Simulation summary

Q: What does LAK give for a neutral Ge vacancy (site 1 of 2) in Sn5C3Ge2 (P3m1) (30-atom cell, from the pure elements) (remark: doubtful: it includes the strain energy of another functional's geometry)?
A: The formation energy is -1.4 eV.

Task: estimate the r2SCAN result for a (11-20)-oriented SnSi3CGe3 surface (R3m, #160) (9.6-Å-thick slab).
Answer: surface energy 1.3 J/m²

Task: estimate the PBEsol result for α′-aluminum trihydride.
Answer: lattice constant a 6.477 Å, lattice constant b 10.94 Å and lattice constant c 6.486 Å
Measurements on it find a = 6.47, b = 11.117, c = 6.562 Å (powder neutron diffraction, on the paper's own axes).

Q: What does PBEsol give for the neutral nickel vacancy (V_Ni) (site 2 of 4) in Ir3PtNi4Si8 (Pm, #6) (32 atoms/cell)?
A: The density of states within about 0.4 eV of the Fermi level is 0.273 states/eV per atom.

Task: estimate the PBEsol result for a (001) film of LiYbO2 (about 7 Å thick, with Er for the outermost Yb) (remark: doubtful).
Answer: magnetic moment 0.6 μB per atom

Q: What does r2SCAN give for a vanadium-on-tantalum substitution (4-fold site) in ordered Ta5Ge2.5Si0.5 (F222, #22) (site fraction 1/20)?
A: The substitution energy is -0.2 eV.

Q: What does PBEsol give for a (110)-oriented Mn2Al surface (I4/mmm, #139) (9.7-Å-thick slab)?
A: The surface energy is 2.6 J/m².

Task: estimate the HSE06 result for the (100) surface of Rb2SiH5F (I4mm) (5.7 Å film).
Answer: distance between the film's outermost nuclei 4.862 Å and shortest distance between two atoms 1.568 Å

Q: What does PET-OMAD-S (machine-learned potential) give for Ag2Cu3 (I4/mmm, #139) (remark: without LO-TO splitting)?
A: The highest zone-center phonon is 232 cm⁻¹.

Q: What does r2SCAN give for the (100) surface of Cs4RhO4 (I4/m) (17.2 Å film) (remark: not the ground state)?
A: The surface energy is 0.4 J/m².

Q: What does HSE06 give for neutral interstitial gold (Au_i) in Au12AgZn3 (P4/mmm, #123) (32-atom cell, μ_i = μ_i(pure element)) (remark: doubtful: it includes the strain energy of another functional's geometry)?
A: The formation energy is 3.0 eV.

Q: What does SOGGA give for Ni2Pt2TiSi3 (P2, #3) (remark: doubtful: it includes the strain energy of another functional's geometry)?
A: The energy of mixing from Ni4TiSi3 and Pt4TiSi3 in the Cmm2 structure is 2.198 meV/atom.

Task: estimate the WC result for the (110) surface of LiMgN (F-43m) (7.0 Å film) (remark: doubtful: it includes the strain energy of another functional's geometry).
Answer: surface energy 1.4 J/m²

Task: estimate the PBEsol result for Tc substituting for Ru in RuAl2 (Fddd) (1 in 8).
Answer: substitution energy 0.9 eV

Q: What does r2SCAN+SOC give for a (101)-oriented La5In3 surface (I4/mcm, #140) (13.8-Å-thick slab)?
A: The work function is 3.2 eV.

Task: estimate the r2SCAN result for Ag2HgGeTe4 (I-4, #82).
Answer: lattice constant a 6.430 Å and lattice constant c 12.51 Å

Task: estimate the HSE06 result for neutral interstitial mercury (Hg_i) in Pd5HgAs (P4/mmm, #123) (28 atoms/cell).
Answer: density of states within about 0.4 eV of the Fermi level 0.219 states/eV per atom

Task: estimate the r2SCAN result for an isolated sheet of HfZrSnS6.
Answer: electron affinity 5.9 eV

Q: What does r2SCAN give for the neutral rhodium vacancy (V_Rh) (site 1 of 4) in Sc2TaRh9 (P4/mmm, #123) (48 atoms/cell)?
A: The mean outward shift of the defect site's first shell of neighbours is -0.046 Å and the largest shift of a host atom is 0.061 Å.

Task: estimate the optB86b-vdW result for the (001) surface of AuCu2 (I41/amd) (23.0 Å film).
Answer: density of states within about 0.2 eV of the Fermi level 0.301 states/eV per atom

Task: estimate the rVV10 result for ordered SnPtS3.5Se0.5 (Pm, #6).
Answer: calculated widest gap near the Fermi level 0.805 eV and calculated gap between filled and empty levels 0.805 eV

Q: What does PBEsol give for ordered PbSe0.8Te0.2 (Immm, #71)?
A: The bulk modulus is 52 GPa.

Q: What does r2SCAN give for an indium-on-gallium substitution (In_Ga) in Sc3GaO (P6_3/mmc, #194) (site fraction 1/6)?
A: The lattice constant a is 6.152 Å, the lattice constant c is 5.126 Å, the mean distance from the doped site to its 12 nearest neighbours is 3.122 Å and the change in volume per atom is 1.356 %.

Q: What does r2SCAN give for MoCoGe (Pnma, #62)?
A: The lattice constant a is 6.081 Å, the lattice constant b is 3.724 Å, the lattice constant c is 6.982 Å, the density is 9.559 g/cm³, the mean distance to the nearest neighbour is 2.393 Å and the shortest distance between two atoms is 2.310 Å.

Q: What does HSE12 give for a neutral single vacancy (V_P) (site 3 of 4) in elemental phosphorus (Amm2, #38) (24 atoms/cell)?
A: The calculated gap between filled and empty levels is 0.785 eV, the net spin moment of the cell is 1 μB and the largest spin moment on one atom is 0.332 μB.

Q: What does optB88-vdW give for LiZrRhSn (F-43m, #216) (remark: doubtful: it includes the strain energy of another functional's geometry)?
A: The formation energy is -0.7 eV per atom.

Q: What does r2SCAN give for a strontium-on-magnesium substitution (Sr_Mg) (site 2 of 2) in Mg2ScWO6 (R3, #146) (site fraction 1/8) (remark: doubtful)?
A: The substitution energy is 0.4 eV.

Q: What does PBEsol give for Ta2CrMn3 (R-3m, #166)?
A: The density of states within about 0.4 eV of the Fermi level is 1.248 states/eV per atom, the spin polarisation near the Fermi level is 8.41 %, the shear modulus (Hill average) is 91.20 GPa, the Young's modulus (Hill average) is 243.8 GPa, the elastic constant C11 is 379.0 GPa and the elastic constant C12 is 182.3 GPa.

Task: estimate the MS1 result for a (100)-oriented Sc3Pd2 surface (P4/mbm, #127) (10.9-Å-thick slab).
Answer: density of states within about 0.2 eV of the Fermi level 0.980 states/eV per atom

Q: What does PBEsol give for Fe2PtPd (P2/m, #10)?
A: The density of states within about 0.4 eV of the Fermi level is 0.757 states/eV per atom, the spin polarisation near the Fermi level is -41.41 % and the largest spin moment on one atom is 2.929 μB.

Q: What does SG4 give for Cu3SbTe2Se2 (C2, #5) (remark: doubtful: it includes the strain energy of another functional's geometry)?
A: The formation energy is -0.1 eV per atom.

Q: What does r2SCAN give for P substituting for S (next to 3 Hf) in HfPt2S2Se4 (P3m1) (1 in 8) (remark: doubtful: it includes the strain energy of another functional's geometry)?
A: The substitution energy is 2.5 eV.